Calculated properties

* Zn₄HgSTe₄ (space group R3m), +0.5% uniaxial strain along [1-100]: PET-MAD-S 1.6 (machine-learned potential) volume 28.0 Å³ per atom
* Sn₃Zn₄GeN₈ (space group P1), at 10 GPa: PET-OMat-S+D3(BJ) (machine-learned potential) volume 12.3 Å³ per atom
* HfO2 (space group Pnma): DFT (r2SCAN) (remark: doubtful: two programs disagree under PBEsol) volume 11.6 Å³ per atom [experiment: HfO2 (P21/c): volume = 11.53 Å³/atom (diffraction)]
* Mo₃VN₄ (space group P3̄m1): N12 volume 9.4 Å³ per atom
* In₃Nb (space group Fmmm): PET-OMat-S (machine-learned potential) volume 21.4 Å³ per atom
* Zn₃Mg₂O₅ (space group I4̄m2), at 6 GPa: DFT (r2SCAN) volume 11.4 Å³ per atom
* Rh₂Ni₃La (space group Cmmm): hybrid DFT (HSE06) volume 15.2 Å³ per atom
* Nb₆C₂ON₃ (space group Cm), -1.2% biaxial strain in the (001) plane: r²SCAN+SOC volume 11.5 Å³ per atom